DFT results

| compound | symmetry | system | theory | remark | transverse wave speed cT in a polycrystalline solid [km/s] | θD from the mean sound velocity [K] | experiment |
|---|---|---|---|---|---|---|---|
| Sn2Si4C5Ge | Pmm2 | - | DFT-PBEsol | - | 4.236 | 589.5 | - |
| Mg6MnAs2 | P3 | - | MACE-MPA-0 (machine-learned potential) | - | 2.038 | 249.9 | - |
| Ru2SrGeAs | Fmm2 | ordered, space group Fmm2 | PET-OMAD-S (machine-learned potential) | - | 2.799 | 347.8 | - |
| Zn4TeSSe2 | Cm | - | Stillinger-Weber (force field) | - | 2.571 | 298.8 | - |
| Zn3Cr4Hf | P4/mmm | - | DFT-PBEsol | not the ground state | 2.813 | 382.0 | - |
| PbIn2HgI3Cl | P1 | P1 atomic arrangement with 40% mixed pairs | MACE-MPA-0 (machine-learned potential) | - | 0.936 | 90.24 | - |
| Ni17La2 | R-3m | - | DFT-PBEsol | - | 2.943 | 422.0 | - |
| SnZn2GeP4 | C2 | ordered, space group C2 | SevenNet-l3i5+D3(BJ) (machine-learned potential) | - | 2.510 | 303.7 | - |
| Sb2AsTe | C2/m | - | PET-MAD-S 1.6 (machine-learned potential) | doubtful | 1.822 | 200.9 | - |
| YbCs2BrCl3 | Cmcm | - | MACE-MPA-0 (machine-learned potential) | - | 1.580 | 155.2 | - |
| MoBaS3 | Pm-3m | - | DFT (r2SCAN) | doubtful | 2.733 | 325.2 | - |
| TlRb2Br3 | Immm | - | DFT-PBEsol | - | 1.264 | 124.8 | - |
| Co4Ga3Sn | R-3m | - | DFT (r2SCAN) | - | 2.725 | 391.2 | - |
| Cu2CdSnS3Se | Cm | Cm order with 50% unlike pairs | PET-OMAD-S (machine-learned potential) | - | 1.873 | 225.6 | - |
| Hf2ZnAl | Pmmm | - | GAM | - | 2.500 | 313.4 | - |
| VTe2 | Pa-3 | - | r²SCAN+rVV10 | - | 2.596 | 289.6 | - |
| Pb3Te2Br2 | C2/m | - | DFT (r2SCAN) | - | 1.133 | 111.3 | - |
| Al2GaIn2As5 | I-4m2 | - | DFT (r2SCAN) | - | 2.797 | 316.8 | - |
| Cd4Se2STe | P1 | P1 atomic arrangement with 80% mixed pairs | PET-OMat-S (machine-learned potential) | - | 1.677 | 179.8 | - |
| Cd2HgS2Te | Cm | - | DFT (r2SCAN) | - | 1.604 | 175.9 | - |
| SnGaLaCa | Amm2 | - | DFT-PBEsol | - | 2.343 | 254.2 | - |
| CsKGe2H6 | Pm | - | DFT-PBEsol | - | 1.478 | 185.5 | - |
| Pt5Fe | P4/mmm | - | DFT-PBEsol | - | 2.036 | 280.1 | - |
| Nb2ScLuSi2 | Ima2 | - | DFT-PBEsol | - | 2.972 | 372.5 | - |
| Pb4CdSe3Te2 | Cm | - | DFT (r2SCAN) | - | 1.649 | 176.3 | - |
| HgCd2MgS4 | I-42m | - | DFT-PBEsol | - | 1.860 | 215.4 | - |
| Al2MnTa | P4/mmm | with the lattice vectors of VMnAl2 | DFT-PBEsol | - | 2.964 | 416.8 | - |
| PbCo2Mg2 | P4/mbm | - | DFT-PBEsol | - | 2.102 | 273.4 | - |
| FeO | I4/mmm | - | DFT (r2SCAN) | not the ground state | 3.392 | 527.3 | FeO (cubic, Fm-3m): Debye temperature 494 K (298 K, from elastic constants, Fe1-xO, velocity of sound); FeO (rock salt, Fm-3m): transverse speed of sound 3.06 km/s (polycrystal) |
| CuCo9WTa | R3m | - | DFT-PBEsol | - | 3.058 | 454.6 | - |
| fcc zirconium | - | - | DFT (r2SCAN) | - | 2.315 | 270.4 | Zr (P63/mmc): transverse speed of sound 2.25 km/s (polycrystal, 293 K), Debye temperature 291 K (compiled low-temperature limit) |
| Pt9MnHf2 | P4/mmm | - | DFT (r2SCAN) | - | 2.291 | 304.8 | - |